Relaxed structures from a DFT study of interstitial B in ZrSiO4 (I41/amd)

They can include metastable forms and reference structures, such as a clean host or a free molecule. Learned potentials proposed many of the starting structures, and made any amorphous part.

A periodic cell (BO168Si42Zr42, charge -1), relaxed in r2SCAN with forces of up to 0.10 eV/Å left:
253
Lattice="-13.2452 0 5.988 -6.6226 -13.2452 0 3.3113 3.3113 14.9701" pbc="T T T"
O -4.526 -8.31 0.342
Si -3.308 -4.968 0.748
O -6.617 -12.814 1.18
O -6.616 -10.374 1.181
O -9.933 -12.818 1.823
O -3.317 -6.186 1.824
O -3.299 -3.749 1.822
Si -6.617 -4.983 2.247
Zr -3.309 -1.661 2.244
Si -6.633 -11.594 2.252
O -7.851 -8.289 2.667
O -5.402 -8.279 2.68
O -5.394 -1.687 2.681
O -1.22 -1.657 2.665
O -7.862 -11.592 3.312
O -7.835 -4.983 3.32
O -5.396 -4.984 3.319
O -12.077 -11.764 3.393
Zr -9.974 -11.602 3.735
Si -6.631 -8.288 3.738
Zr -9.928 -4.976 3.74
Zr -3.308 -4.967 3.746
Si -6.604 -1.696 3.767
O -9.955 -9.512 4.146
O -9.928 -7.067 4.166
O -3.298 -7.055 4.174
O -9.923 -2.888 4.175
O -3.304 -2.881 4.17
O -3.305 -0.444 4.173
O -13.322 -9.524 4.755
O -6.624 -9.505 4.813
O -6.624 -7.072 4.815
O -6.619 -2.926 4.821
O -0.006 -0.431 4.808
O -13.163 -7.076 4.872
O -6.543 -0.522 4.897
Zr -6.632 -11.592 5.236
Si -9.935 -8.296 5.225
Zr -13.239 -4.981 5.239
Zr -6.617 -4.989 5.244
Si -9.94 -1.67 5.248
Si -3.303 -1.663 5.244
Zr -13.257 -11.637 5.297
O -17.783 -11.578 5.682
O -15.349 -11.557 5.735
O -11.154 -11.583 5.679
O -8.717 -11.592 5.655
O -11.148 -4.964 5.664
O -8.706 -4.977 5.662
O -4.526 -4.974 5.668
O -2.088 -4.967 5.664
O -15.339 -8.253 6.318
O -11.145 -8.315 6.31
O -8.71 -8.295 6.297
O -4.516 -8.273 6.316
O -11.151 -1.679 6.329
O -8.712 -1.65 6.313
O -4.511 -1.685 6.329
O -2.08 -1.654 6.31
Si -9.927 -11.593 6.736
Zr -13.243 -8.281 6.722
Zr -6.613 -8.285 6.732
Si -9.927 -4.97 6.73
Si -3.304 -4.968 6.738
Zr -13.243 -1.66 6.734
Zr -6.61 -1.681 6.749
Si -16.579 -11.575 6.772
O -13.241 -10.369 7.167
O -6.62 -10.369 7.158
O -13.255 -6.192 7.168
O -6.609 -6.199 7.163
O -13.257 -3.751 7.151
O -6.612 -3.762 7.166
O -6.619 0.431 7.188
O 0.003 0.441 7.156
O -16.584 -10.362 7.846
O -9.916 -10.377 7.81
O -9.929 -6.193 7.795
O -3.302 -6.189 7.809
O -3.302 -3.751 7.812
O -9.92 -3.749 7.802
O -9.958 0.441 7.828
O -3.308 0.432 7.807
Si -13.245 -11.582 8.247
Si -6.614 -11.588 8.231
Zr -16.553 -8.272 8.245
Zr -9.929 -8.283 8.219
Zr -3.283 -8.27 8.24
Si -13.253 -4.967 8.226
Si -6.608 -4.98 8.237
Zr -9.931 -1.651 8.236
Zr -3.302 -1.66 8.233
O -7.83 -8.276 8.648
O -14.462 -8.279 8.66
O -12.02 -8.28 8.653
O -5.385 -8.278 8.654
O -12.025 -1.656 8.66
O -7.837 -1.65 8.658
O -5.396 -1.656 8.662
O -1.216 -1.644 8.65
O -18.661 -11.591 9.318
O -14.466 -11.581 9.314
O -12.021 -11.578 9.312
O -14.467 -4.963 9.305
O -12.026 -4.96 9.279
O -7.833 -4.976 9.296
O -5.389 -4.973 9.307
O -1.211 1.654 9.302
O 1.231 1.665 9.298
Zr -16.562 -11.582 9.746
Si -13.238 -8.276 9.727
Si -6.608 -8.275 9.721
Zr -9.932 -4.956 9.709
Zr -3.29 -4.966 9.738
Si -13.247 -1.652 9.727
Si -6.618 -1.649 9.731
Si 0 -1.645 9.726
Zr -3.3 1.653 9.725
O -9.917 -9.5 10.129
O -9.935 -7.054 10.138
O -9.922 -2.854 10.138
O -16.544 -9.492 10.171
O -3.289 -7.058 10.156
O -3.302 -2.874 10.158
O -9.926 -0.423 10.152
O -3.308 -0.436 10.152
O -13.245 -9.493 10.803
O -6.605 -9.498 10.79
O -13.233 -7.054 10.798
O -6.608 -7.058 10.796
O -13.251 -2.869 10.796
O -6.618 -2.87 10.795
O -6.613 -0.426 10.8
O 0.011 -0.425 10.796
Zr -13.237 -11.578 11.234
Si -16.538 -8.271 11.238
Si -9.93 -8.28 11.198
Si -3.29 -8.275 11.229
Zr -13.239 -4.958 11.213
Zr -6.621 -4.964 11.22
Si -3.306 -1.653 11.227
Si -9.927 -1.643 11.222
Zr 0.017 1.651 11.222
O -2.073 -4.973 11.647
O -11.162 -4.891 11.569
O -8.715 -4.933 11.612
O -2.081 1.649 11.644
O -4.519 1.652 11.645
O 2.106 1.669 11.649
O -17.774 -11.581 11.657
O -15.33 -11.581 11.658
O -4.516 -4.978 11.653
O -15.316 -8.267 12.311
O -11.149 -8.324 12.264
O -8.695 -8.291 12.256
O -4.513 -8.276 12.295
O -4.528 -1.655 12.295
O -11.154 -1.623 12.282
O -8.702 -1.632 12.287
O -2.091 -1.64 12.303
Si -16.551 -11.578 12.726
Zr -13.212 -8.26 12.729
Zr -6.591 -8.294 12.708
Si -3.29 -4.97 12.72
Si -9.96 -4.93 12.665
Zr -13.236 -1.654 12.719
Zr 0.002 -1.665 12.723
Zr -6.616 -1.649 12.72
Si -3.299 1.647 12.718
O -6.575 -10.398 13.116
O -13.22 -6.171 13.14
O -13.251 -3.739 13.137
O -6.574 -3.743 13.117
O 0.006 0.421 13.148
O -6.608 0.45 13.147
O -13.223 -10.355 13.161
O -6.641 -6.186 13.157
O -10.048 -6.209 13.609
O -9.96 -3.692 13.706
O -16.543 -10.355 13.793
O -9.917 -10.382 13.785
O -3.287 -6.191 13.793
O -3.294 -3.75 13.792
O -9.926 0.45 13.797
O -3.308 0.426 13.791
Zr -9.848 -8.268 14.144
Zr -3.307 -8.277 14.227
Si -13.238 -4.952 14.219
Si -6.594 -4.945 14.211
Zr -3.302 -1.664 14.219
Zr -9.925 -1.645 14.214
Si 0.012 1.647 14.212
Si -6.607 1.665 14.227
O -7.753 -8.462 14.541
O -5.392 -1.655 14.646
O -12.025 -1.645 14.642
O -7.825 -1.635 14.633
O -14.413 -8.258 14.656
O -5.368 -8.268 14.657
O -11.952 -8.237 14.673
O -1.221 -1.638 14.655
O -14.466 -4.976 15.281
O -5.366 -4.982 15.276
O -12.04 -4.908 15.302
O -7.778 -4.814 15.29
O -5.39 1.649 15.302
O -1.208 1.646 15.284
O -7.829 1.666 15.294
O 1.226 1.656 15.29
Si -13.189 -8.267 15.732
Si -6.619 -8.306 15.696
O -9.277 -6.916 15.698
Zr -3.303 -4.976 15.721
Zr -9.916 -4.875 15.719
Si -6.614 -1.647 15.717
Zr -3.3 1.634 15.706
Zr -9.921 1.67 15.715
O -9.906 -9.561 16.133
O -16.533 -9.489 16.141
O -3.303 -2.888 16.143
O -9.9 -2.779 16.104
O -3.309 -0.451 16.148
O -9.931 -0.379 16.157
B -10.265 -6.849 16.627
O -13.219 -9.502 16.789
O -13.196 -7.066 16.832
O -6.67 -7.072 16.757
O -13.287 -2.853 16.794
O -6.597 -2.856 16.801
O -6.618 -0.427 16.79
Zr -6.644 -4.961 17.19
Zr -13.199 -4.944 17.221
Si -9.929 -1.609 17.216
Zr -6.614 1.661 17.228
Si -10.084 -8.546 17.385
O -8.704 1.662 17.639
O -8.722 -4.905 17.652
O -4.521 1.648 17.674
O -11.242 -4.546 17.773
O -15.324 -8.285 18.294
O -11.145 -1.625 18.295
O -8.71 -1.641 18.291
O -11.221 -8.756 18.519
Si -9.978 -4.938 18.696
Si -9.923 1.659 18.713
Zr -13.251 -8.291 18.759
O -13.196 -6.183 19.146
O -13.342 -3.728 19.174
O -6.698 2.857 19.153
O -9.923 0.439 19.784
O -9.923 2.878 19.788
Si -13.25 -4.962 20.217
O -12.023 -1.672 20.635

A periodic cell (BO64Si16Zr16, charge -1), relaxed in r2SCAN with forces of up to 0.35 eV/Å left:
97
Lattice="6.6226 -6.6226 5.988 6.6226 6.6226 5.988 -6.6226 -6.6226 5.988" pbc="T T T"
O 1.238 -1.66 2.694
O -1.22 -1.649 2.699
Zr 3.343 1.692 3.709
Si 0.012 -1.67 3.756
O 3.384 -0.44 4.149
O 3.338 -2.882 4.191
O 0.013 -2.891 4.821
O 0.014 -0.462 4.829
Si 3.352 -1.644 5.24
Zr 0.016 -4.975 5.352
O -4.529 -5.07 5.636
O 2.131 -4.986 5.688
O 4.556 -5.022 5.674
O -2.101 -4.924 5.724
O 2.115 1.633 5.687
O 4.562 1.672 5.657
O 2.139 -1.64 6.319
O 4.596 -1.628 6.285
Zr 0.019 -1.729 6.737
Si 3.346 1.646 6.737
Si -3.352 -4.956 6.752
Si 3.344 -4.972 6.754
Zr 6.653 -1.636 6.806
Zr 6.63 4.966 6.765
O 0.115 -3.785 7.128
O -0.009 -6.204 7.228
O 6.632 -6.211 7.202
O 6.627 -3.761 7.192
O 6.647 0.464 7.314
O 6.623 2.918 7.314
O -3.611 -3.697 7.732
O -3.326 -6.187 7.814
O 3.31 -6.185 7.832
O 3.425 -3.724 7.783
O 3.379 0.424 7.809
O 3.362 2.862 7.817
Zr -3.297 -8.286 8.231
Zr 3.318 -8.292 8.237
Zr 3.327 -1.659 8.246
Si 6.625 -4.968 8.263
Si -0.067 -4.974 8.359
Si 6.637 1.684 8.373
O -1.22 -8.577 8.578
O 1.24 -8.517 8.585
O -1.203 -1.668 8.659
O 1.24 -1.696 8.678
O 5.411 -1.645 8.694
O 7.856 -1.616 8.701
O -1.507 -4.423 8.896
O 1.31 -4.678 9.239
O 5.401 -4.988 9.326
O 7.838 -4.995 9.341
O 5.405 1.66 9.406
O 7.874 1.67 9.398
Si 0.011 -8.652 9.645
Zr 3.281 -4.942 9.73
Si 0.008 -1.719 9.739
O -0.373 -6.12 9.8
Si 6.632 -1.648 9.763
Zr 3.317 1.646 9.754
Zr 9.961 1.645 9.755
O 3.256 -7.061 10.149
O 3.293 -9.505 10.173
O 3.35 -2.871 10.171
O 9.889 -2.858 10.165
O 3.317 -0.441 10.156
O 9.972 -0.435 10.165
B -0.068 -7.084 10.658
O 0.058 -9.756 10.79
O 6.635 -2.883 10.816
O 0.011 -0.492 10.806
O 6.628 -0.441 10.845
O -0.013 -2.882 10.87
Si 3.298 -8.274 11.231
Zr 6.644 -5.005 11.237
Si 3.316 -1.651 11.234
Si 9.942 -1.646 11.236
Zr 0.018 -11.71 11.257
Zr 0.068 -4.94 11.476
O 2.132 -4.978 11.699
O 4.56 -4.99 11.675
O 4.521 -8.301 12.301
O 2.068 -8.22 12.286
O 2.095 -1.673 12.307
O 11.159 -1.66 12.315
O 4.531 -1.633 12.301
O 8.728 -1.631 12.305
Zr 6.627 -1.689 12.717
Si 3.362 -4.987 12.757
O 6.637 -6.258 13.138
O 6.646 -3.827 13.123
O 3.324 -6.208 13.818
O 3.313 -3.763 13.818
Zr 3.322 -8.303 14.228
Si 6.643 -5.045 14.207
O 7.877 -5.056 15.254
O 5.42 -5.04 15.276

A periodic cell (BO64Si16Zr16, charge -1), relaxed in r2SCAN with forces of up to 0.24 eV/Å left:
97
Lattice="6.6226 -6.6226 5.988 6.6226 6.6226 5.988 -6.6226 -6.6226 5.988" pbc="T T T"
O -1.223 -1.678 2.693
O 1.227 -1.677 2.696
Zr 3.318 1.685 3.744
Si 0.001 -1.689 3.761
O 3.334 -2.874 4.178
O 3.431 -0.444 4.157
O 0 -0.468 4.821
O -0.002 -2.885 4.854
Si 3.348 -1.653 5.247
Zr 0.002 -4.976 5.309
O 4.546 1.704 5.637
O -4.539 -4.989 5.664
O -2.106 -4.986 5.692
O 2.112 -4.982 5.692
O 4.544 -4.99 5.663
O 2.111 1.622 5.67
O 4.542 -1.669 6.345
O 2.104 -1.649 6.297
Si -3.329 -4.971 6.748
Si 3.335 -4.97 6.747
Zr -0.002 -1.744 6.741
Si 3.349 1.65 6.725
Zr 6.626 4.976 6.779
Zr 6.62 -1.653 6.871
O 0.01 -6.266 7.207
O 6.625 -6.21 7.184
O 0 -3.844 7.154
O 6.624 -3.781 7.173
O 6.626 2.827 7.191
O 6.643 0.228 7.682
O -3.291 -6.186 7.827
O 3.291 -6.186 7.826
O -3.394 -3.734 7.789
O 3.403 -3.736 7.792
O 3.365 0.435 7.803
O 3.368 2.869 7.794
Zr -3.302 -8.294 8.217
Zr 3.306 -8.296 8.218
Zr 3.317 -1.662 8.23
Si 6.625 -4.987 8.252
Si 6.629 1.661 8.331
Si 0.01 -5.087 8.356
O -1.247 -8.652 8.496
O 1.257 -8.676 8.484
O -1.222 -1.637 8.648
O 1.222 -1.635 8.648
O 5.373 -1.789 8.729
O 7.877 -1.799 8.731
O -1.31 -4.608 9.224
O 1.32 -4.575 9.22
O 5.404 -4.998 9.319
O 7.845 -4.997 9.321
O 5.396 1.767 9.394
O 7.855 1.779 9.399
Si 0.013 -8.546 9.515
Zr 3.307 -4.937 9.732
Si 6.625 -1.688 9.745
Si 0 -1.55 9.708
Zr 3.329 1.666 9.737
Zr 9.92 1.668 9.736
B 0.017 -6.751 10.044
O 3.191 -7.067 10.138
O 3.286 -0.422 10.138
O 9.963 -0.422 10.138
O 3.293 -9.5 10.168
O 3.304 -2.858 10.167
O 9.949 -2.856 10.162
O 0.002 -9.484 10.827
O 6.621 -2.909 10.82
O 6.628 -0.455 10.793
O 0.001 -0.335 10.77
O -0.006 -2.691 10.853
Zr 0.001 -4.728 11.095
Zr 0.004 -11.557 11.239
Si 3.272 -8.274 11.232
Zr 6.621 -5.032 11.231
Si 3.292 -1.629 11.217
Si 9.959 -1.63 11.215
O -0.054 -6.769 11.384
O 2.068 -4.94 11.627
O 4.508 -5.003 11.656
O 2.072 -8.277 12.323
O 4.514 -8.268 12.284
O 2.083 -1.625 12.306
O 4.519 -1.621 12.264
O 8.731 -1.625 12.261
O 11.165 -1.623 12.308
Si 3.271 -4.975 12.713
Zr 6.624 -1.739 12.655
O 6.616 -3.857 13.062
O 6.622 -6.257 13.157
O 3.261 -6.186 13.795
O 3.258 -3.752 13.777
Zr 3.304 -8.282 14.213
Si 6.623 -5.018 14.202
O 5.398 -4.952 15.266
O 7.85 -4.953 15.263

A periodic cell (BO64Si16Zr16, charge +3), relaxed in HSE06 with forces of up to 0.11 eV/Å left:
97
Lattice="6.6226 -6.6226 5.988 6.6226 6.6226 5.988 -6.6226 -6.6226 5.988" pbc="T T T"
B 1.473 0.181 2.243
O -1.125 -1.651 2.603
O 1.31 -1.187 2.759
Si -0.027 -1.575 3.777
Zr 3.42 1.713 3.846
O 3.319 -2.861 4.147
O 3.414 -0.415 4.13
O 0.096 -2.844 4.749
O -0.098 -0.395 4.862
Zr 0.005 -4.973 5.238
Si 3.332 -1.626 5.227
O -4.573 -4.87 5.612
O 2.097 1.655 5.635
O -2.125 -5.065 5.726
O 2.117 -4.977 5.651
O 4.575 -5.024 5.703
O 4.538 1.698 5.685
O 4.538 -1.65 6.313
O 2.099 -1.606 6.286
Zr 6.564 4.857 6.629
Si 3.321 -4.974 6.744
Si -3.394 -4.942 6.699
Zr 0.012 -1.659 6.747
Zr 6.618 -1.614 6.735
Si 3.294 1.662 6.75
O 0.024 -6.184 7.145
O -0.008 -3.753 7.128
O 6.577 -3.745 7.125
O 6.605 0.456 7.153
O 6.671 2.884 7.186
O 6.927 -6.219 7.311
O -3.782 -6.279 7.715
O 3.33 -6.183 7.832
O 3.307 -3.751 7.809
O 3.308 0.447 7.822
O 3.303 2.88 7.813
O -3.317 -3.844 7.872
Zr -3.162 -8.429 8.232
Si 0.006 -4.964 8.21
Si 6.514 -4.86 8.232
Zr 3.313 -1.659 8.231
Zr 3.32 -8.279 8.252
Si 6.618 1.649 8.253
O -1.172 -8.251 8.63
O 1.245 -8.269 8.647
O 1.207 -1.654 8.642
O 7.837 -1.676 8.632
O -1.226 -1.649 8.65
O 5.405 -1.653 8.654
O 7.874 -5.273 9.152
O -1.23 -5.017 9.276
O 1.198 -4.95 9.311
O 5.399 -4.922 9.339
O 7.839 1.63 9.319
O 5.408 1.662 9.335
Si 0.041 -8.254 9.723
Zr 3.268 -4.964 9.728
Si 6.628 -1.667 9.719
Si -0.008 -1.64 9.714
Zr 3.313 1.643 9.716
Zr 9.912 1.613 9.756
O 3.362 -9.503 10.136
O 9.928 -0.448 10.138
O 3.343 -7.07 10.157
O 3.305 -2.883 10.15
O 9.922 -2.871 10.163
O 3.26 -0.445 10.177
O -0.009 -9.473 10.784
O 0.02 -7.047 10.803
O -0.044 -2.884 10.779
O 6.678 -2.92 10.761
O 6.631 -0.462 10.812
O -0.001 -0.443 10.828
Zr -0.007 -11.527 11.125
Si 3.328 -8.297 11.226
Zr 0.024 -4.993 11.225
Si 3.28 -1.678 11.236
Si 9.92 -1.643 11.226
Zr 6.559 -4.962 11.326
O 2.078 -4.989 11.648
O 4.505 -4.961 11.667
O 2.102 -8.311 12.295
O 4.535 -8.33 12.315
O 2.07 -1.76 12.334
O 4.515 -1.664 12.316
O 8.725 -1.65 12.313
O 11.148 -1.645 12.289
Si 3.285 -5.009 12.729
Zr 6.665 -1.635 12.697
O 6.594 -3.738 13.141
O 6.602 -6.168 13.157
O 3.3 -6.213 13.805
O 3.283 -3.797 13.822
Zr 3.311 -8.288 14.2
Si 6.605 -4.95 14.219
O 5.392 -4.94 15.298
O 7.822 -4.947 15.282

A periodic cell (BO64Si16Zr16, charge +2, net moment 1 μB), relaxed in HSE06 with forces of up to 0.16 eV/Å left:
97
Lattice="6.6226 -6.6226 5.988 6.6226 6.6226 5.988 -6.6226 -6.6226 5.988" pbc="T T T"
B 1.444 0.21 2.244
O -1.141 -1.661 2.609
O 1.266 -1.14 2.765
Si -0.037 -1.57 3.775
Zr 3.415 1.703 3.844
O 3.333 -2.883 4.207
O 3.397 -0.394 4.175
O 0.099 -2.841 4.749
O -0.112 -0.396 4.868
Zr 0.013 -4.981 5.238
Si 3.336 -1.631 5.24
O -4.573 -4.856 5.606
O 2.098 1.656 5.636
O -2.128 -5.068 5.726
O 2.111 -4.981 5.652
O 4.581 -5.025 5.713
O 4.544 1.703 5.686
O 2.101 -1.605 6.303
O 4.542 -1.637 6.33
Zr 6.574 4.865 6.634
Si 3.317 -4.975 6.737
Si -3.399 -4.932 6.7
Zr 0.011 -1.66 6.749
Zr 6.625 -1.608 6.731
Si 3.297 1.663 6.745
O 0.023 -6.183 7.145
O -0.009 -3.756 7.129
O 6.57 -3.723 7.131
O 6.608 0.459 7.155
O 6.67 2.881 7.185
O 6.9 -6.187 7.303
O -3.829 -6.234 7.712
O 3.327 -6.179 7.832
O 3.304 -3.75 7.801
O 3.311 0.449 7.817
O 3.308 2.876 7.812
O -3.308 -3.829 7.868
Zr -3.213 -8.377 8.23
Zr 3.32 -8.282 8.242
Si 0.002 -4.967 8.21
Si 6.493 -4.839 8.232
Zr 3.311 -1.657 8.231
Si 6.621 1.652 8.254
O -1.112 -8.314 8.624
O 1.204 -1.657 8.646
O 7.834 -1.673 8.632
O 1.286 -8.269 8.67
O -1.222 -1.656 8.651
O 5.405 -1.65 8.662
O 7.843 -5.244 9.162
O -1.227 -5.016 9.281
O 1.194 -4.953 9.31
O 5.377 -4.915 9.334
O 7.838 1.629 9.32
O 5.41 1.662 9.335
Si 0.057 -8.271 9.722
Zr 3.263 -4.97 9.732
Si 6.629 -1.664 9.726
Si -0.009 -1.644 9.719
Zr 3.314 1.643 9.713
Zr 9.923 1.647 9.725
O 3.372 -9.51 10.14
O 3.292 -2.888 10.133
O 9.925 -0.441 10.135
O 3.351 -7.073 10.159
O 9.917 -2.868 10.165
O 3.26 -0.447 10.159
O 6.681 -2.928 10.749
O 0.018 -9.478 10.804
O 0.026 -7.052 10.803
O -0.049 -2.89 10.777
O 6.636 -0.457 10.811
O -0.003 -0.443 10.825
Zr -0.01 -11.532 11.128
Si 3.333 -8.302 11.225
Zr 0.027 -4.993 11.228
Si 3.288 -1.682 11.223
Si 9.909 -1.633 11.224
Zr 6.562 -4.958 11.324
O 2.085 -4.997 11.648
O 4.509 -4.986 11.649
O 2.105 -8.319 12.292
O 4.541 -8.341 12.311
O 2.052 -1.742 12.289
O 4.54 -1.678 12.255
O 8.718 -1.648 12.315
O 11.143 -1.641 12.283
Si 3.302 -5.026 12.73
Zr 6.631 -1.647 12.727
O 6.614 -3.757 13.132
O 6.604 -6.179 13.163
O 3.301 -6.254 13.782
O 3.343 -3.857 13.828
Zr 3.314 -8.288 14.208
Si 6.613 -4.958 14.22
O 5.411 -4.957 15.307
O 7.833 -4.95 15.278

A periodic cell (BO64Si16Zr16, charge +1), relaxed in HSE06:
97
Lattice="6.6226 -6.6226 5.988 6.6226 6.6226 5.988 -6.6226 -6.6226 5.988" pbc="T T T"
O 0.476 0.111 0.727
B 1.187 0.203 1.93
O -1.189 -1.614 2.594
O 1.211 -1.195 2.612
Si -0.039 -1.505 3.714
Zr 3.325 1.744 3.875
O 3.272 -2.834 4.132
O 3.35 -0.4 4.119
O 0.087 -2.78 4.712
O -0.025 -0.335 4.824
Zr 0.023 -4.931 5.228
Si 3.324 -1.611 5.215
O -4.517 -4.784 5.573
O -2.109 -5.046 5.733
O 4.562 -5.001 5.669
O 2.125 -4.946 5.655
O 4.565 1.675 5.684
O 2.139 1.603 5.763
O 4.54 -1.661 6.294
O 2.113 -1.592 6.293
Zr 6.537 4.814 6.511
Si 3.342 -4.962 6.738
Si -3.39 -4.918 6.711
Zr 0.009 -1.627 6.678
Zr 6.619 -1.719 6.758
Si 3.37 1.644 6.795
O 0.036 -6.163 7.141
O 0.009 -3.743 7.104
O 6.667 -3.864 7.178
O 6.631 0.401 7.168
O 6.664 2.834 7.155
O -3.864 -6.198 7.718
O 3.338 -6.171 7.821
O 3.341 -3.744 7.807
O 3.354 2.879 7.838
O -3.299 -3.793 7.858
O 3.396 0.434 7.866
Zr -3.255 -8.36 8.213
Zr 3.31 -8.268 8.241
Si 0.005 -4.946 8.213
Zr 3.311 -1.659 8.231
Si 6.638 1.622 8.239
Si 6.86 -4.811 8.501
O -1.239 -1.745 8.528
O 1.211 -1.709 8.594
O 5.406 -1.652 8.649
O -1.215 -8.263 8.662
O 1.218 -8.287 8.664
O 7.829 -1.691 8.687
O -1.243 -5.026 9.257
O 1.217 -4.957 9.297
O 5.431 1.676 9.335
O 7.86 1.661 9.305
O 5.485 -4.907 9.378
Si -0.046 -1.731 9.608
Si 0.009 -8.312 9.743
Zr 3.364 -4.954 9.72
O 7.904 -4.356 9.666
Zr 9.942 1.645 9.742
Zr 3.33 1.66 9.742
Si 6.598 -1.617 9.754
O 3.348 -9.475 10.124
O 3.306 -7.049 10.144
O 3.366 -2.872 10.133
O 9.904 -0.422 10.129
O 10.038 -2.829 10.17
O 3.236 -0.445 10.187
O -0.165 -0.507 10.619
O -0.056 -2.95 10.703
O -0.014 -9.526 10.818
O 0.014 -7.097 10.818
O 6.64 -0.368 10.79
O 6.456 -2.749 10.919
Zr 0.022 -11.65 11.188
Si 3.305 -8.273 11.212
Zr 0.037 -5.048 11.205
Si 3.293 -1.683 11.235
Si 9.906 -1.613 11.221
Zr 6.623 -4.858 11.336
O 2.097 -4.981 11.637
O 4.521 -4.941 11.667
O 2.096 -8.306 12.306
O 4.53 -8.282 12.262
O 2.094 -1.89 12.298
O 8.694 -1.65 12.292
O 11.109 -1.62 12.3
O 4.485 -1.551 12.355
Si 3.301 -4.982 12.723
Zr 6.62 -1.598 12.733
O 6.605 -6.175 13.168
O 6.627 -3.725 13.19
O 3.308 -6.197 13.794
O 3.313 -3.772 13.821
Zr 3.303 -8.279 14.197
Si 6.621 -4.966 14.24
O 7.847 -4.995 15.292
O 5.397 -4.937 15.298

A periodic cell (BO64Si16Zr16, net moment 1 μB), relaxed in HSE06 with forces of up to 0.13 eV/Å left:
97
Lattice="6.6226 -6.6226 5.988 6.6226 6.6226 5.988 -6.6226 -6.6226 5.988" pbc="T T T"
O 0.423 0.135 0.718
B 1.137 0.24 1.921
O -1.216 -1.631 2.607
O 1.153 -1.143 2.596
Si -0.052 -1.499 3.708
Zr 3.325 1.734 3.871
O 3.292 -2.856 4.192
O 3.339 -0.38 4.168
O 0.093 -2.775 4.709
O -0.038 -0.336 4.827
Zr 0.026 -4.937 5.231
Si 3.331 -1.615 5.23
O -4.525 -4.778 5.568
O -2.121 -5.055 5.738
O 2.117 -4.954 5.66
O 4.564 -4.999 5.671
O 4.571 1.682 5.689
O 2.139 1.611 5.766
O 2.116 -1.591 6.309
O 4.546 -1.648 6.313
Zr 6.549 4.814 6.507
Si 3.34 -4.962 6.731
Si -3.406 -4.913 6.716
Zr 0.012 -1.633 6.679
Zr 6.625 -1.713 6.758
Si 3.373 1.647 6.792
O 0.034 -6.168 7.144
O 0.007 -3.749 7.104
O 6.657 -3.836 7.184
O 6.634 0.405 7.173
O 6.661 2.833 7.154
O -3.944 -6.151 7.72
O 3.345 -6.168 7.82
O 3.34 -3.743 7.798
O 3.359 2.876 7.839
O -3.282 -3.782 7.853
O 3.403 0.438 7.862
Zr -3.296 -8.302 8.223
Zr 3.308 -8.27 8.231
Si 0.003 -4.953 8.213
Zr 3.314 -1.659 8.232
Si 6.641 1.627 8.242
Si 6.844 -4.787 8.501
O -1.234 -1.754 8.527
O 1.213 -1.724 8.594
O -1.154 -8.326 8.657
O 1.258 -8.291 8.683
O 7.829 -1.688 8.692
O 5.409 -1.649 8.659
O -1.237 -5.026 9.263
O 1.218 -4.96 9.293
O 5.432 1.678 9.336
O 7.859 1.662 9.307
O 5.476 -4.877 9.381
Si -0.042 -1.741 9.607
Si 0.031 -8.326 9.743
Zr 3.362 -4.957 9.722
O 7.903 -4.358 9.665
Zr 3.329 1.658 9.742
Zr 9.95 1.679 9.715
Si 6.601 -1.614 9.763
O 3.354 -9.483 10.131
O 3.313 -7.052 10.148
O 3.359 -2.878 10.117
O 9.909 -0.412 10.127
O 10.03 -2.825 10.174
O 3.236 -0.448 10.166
O -0.151 -0.512 10.609
O -0.062 -2.959 10.698
O 0.013 -9.527 10.836
O 0.026 -7.103 10.819
O 6.64 -0.361 10.788
O 6.471 -2.751 10.92
Zr 0.013 -11.648 11.182
Si 3.311 -8.277 11.212
Zr 0.04 -5.053 11.205
Si 3.292 -1.686 11.221
Si 9.899 -1.601 11.221
Zr 6.627 -4.858 11.339
O 2.104 -4.985 11.638
O 4.527 -4.97 11.65
O 2.057 -1.873 12.237
O 2.103 -8.312 12.307
O 4.54 -8.291 12.256
O 4.497 -1.564 12.3
O 8.69 -1.641 12.295
O 11.111 -1.619 12.292
Si 3.318 -4.998 12.725
Zr 6.586 -1.612 12.759
O 6.606 -6.188 13.172
O 6.643 -3.742 13.184
O 3.309 -6.234 13.774
O 3.375 -3.826 13.823
Zr 3.307 -8.28 14.207
Si 6.629 -4.976 14.239
O 5.417 -4.952 15.306
O 7.858 -4.997 15.285
